Benchmark for Na2AsTe2 (P212121)

Volume
- expt.: 29.92 Å³/atom (diffraction)
- calculated, r2SCAN+rVV10: 29.32 Å³/atom